tetragonal NiTeCl (P4_2/mmc, No. 131) by r²SCAN -> volumetric mass density 5.39 g/cm³, E_compound − E_competing phases 106 meV atom⁻¹, atomisation energy per atom 3.28 eV atom⁻¹, Fermi-level density of states 0.36 per eV per atom
rhombohedral Ag4BaTeSe2 (R-3m, No. 166) by r²SCAN+rVV10 -> volumetric mass density 6.94 g/cm³, E_compound − E_competing phases 41 meV atom⁻¹, atomisation energy per atom 3.50 eV atom⁻¹
tetragonal CaSi2 (I4_1/amd, No. 141) by derived from the RPA on formation and cohesion (on PBEsol's orbitals) -> random-phase approximation (RPA) formation energy E_f normalized per Ca atom -0.91 eV
PaRu2OsB (P4/mmm), (110) surface by r²SCAN -> surface formation energy 2.68 J m-2
orthorhombic Tc2MnSrO6 (Pmc2_1, No. 26) by r²SCAN+U -> net magnetic moment μ 0.00 μB per atom
rhombohedral VCl3 (R-3, No. 148) by r²SCAN+rVV10 -> volumetric mass density 2.85 g/cm³, E_compound − E_competing phases -54 meV atom⁻¹, atomisation energy per atom 3.91 eV atom⁻¹ [observed: density = 2.82 g/cm³ (293 K, pyknometry), cohesive energy = 3.76 eV per atom (heats of formation)]
tetragonal AlLiPo2 (I-42d, No. 122) by HSEsol -> calculated minimum direct band gap 2.04 eV, volumetric mass density 5.84 g/cm³, E_compound − E_competing phases -26 meV atom⁻¹
cubic MoAg2KF6 (Fm-3m, No. 225) by r²SCAN+U (remark: the magnetic order is undecided) -> maximum local magnetic moment 1.69 μ_B, magnetization 0.20 T, magnitude of the spin polarisation P at the Fermi energy 84 %, energy of the lowest non-ferromagnetic order relative to the ferromagnetic state 0.0 meV per magnetic atom
orthorhombic Mn2CuSe3 (Cmc2_1, No. 36) by r²SCAN+rVV10 -> volumetric mass density 4.95 g/cm³, E_compound − E_competing phases 63 meV atom⁻¹, atomisation energy per atom 3.82 eV atom⁻¹, Fermi-level density of states 0.33 per eV per atom
rhombohedral Ni3LiF12 (R3, No. 146) by r²SCAN+U -> volume 10.6 Å³ per atom
monoclinic Fe3Ni2F10 (C2/m, No. 12) by r²SCAN+U -> volume 12.1 Å³ per atom
rhombohedral Hf3Se (R3m, No. 160) by r²SCAN -> bulk elastic modulus 118 GPa
monoclinic CoCa2O4 (P2_1/c, No. 14) by r²SCAN+U -> volumetric mass density 3.69 g/cm³, E_compound − E_competing phases 69 meV atom⁻¹
layered LiRhO2 (R-3m) by r²SCAN -> net magnetic moment μ 0.00 μB per atom
hexagonal V3Si (P6_3/mmc, No. 194) by PBE -> calculated band gap 0.00 eV [observed: V3Si (Pm-3n): band gap = 0 eV (a metal, no gap)]
trigonal SnHgSr (P3m1, No. 156) by r²SCAN -> volumetric mass density 7.30 g/cm³, atomisation energy per atom 2.46 eV atom⁻¹, Fermi-level density of states 0.32 per eV per atom